{"formula": "CdCu₂Se₂SiTe₂", "sg": "Fmm2", "xc": "DD-r2SCANH with spin-orbit coupling", "theoretical band-gap energy [eV]": 1.08}
{"formula": "AgPt₄ (0001) surface", "sg": "R-3m", "case": "sites: 1", "xc": "RPA, on RPBE's structures", "RPA adsorption energy of H [eV]": -0.38, "RPA adsorption energy of S [eV]": -1.95, "RPA adsorption energy difference ΔE_H* − ΔE_S* [eV]": 1.57}
{"formula": "CdMg₁₆P₁₆Sr₇", "sg": "Cm", "case": "spin-restricted", "xc": "r2SCANh", "E_f [eV atom⁻¹]": -1.08}
{"formula": "MgSc2S4", "sg": "Fd-3m", "xc": "r2SCAN+rVV10", "average volume per atom [A^3/atom]": 21.4, "experiment": "volume 21.43 Å³/atom (diffraction)"}
{"formula": "AlAsSZn", "sg": "Pmn2₁", "xc": "r2SCAN+rVV10", "magnetic moment per atom [μB/atom]": 0.00}
{"formula": "Lu8FeGe3O20", "sg": "P1", "xc": "HSEsol", "largest local moment [μB]": 2.95, "saturation magnetization [T]": 0.00, "energy advantage of parallel spin alignment over the best alternative arrangement [meV per magnetic atom]": -2}
{"formula": "NaTe", "sg": "Pbcn", "xc": "r2SCAN+rVV10", "K0 [GPa]": 25}
{"formula": "BaCu₂Te₂", "sg": "Pnma", "xc": "HSEsol", "magnetic moment per atom [μB/atom]": 0.00}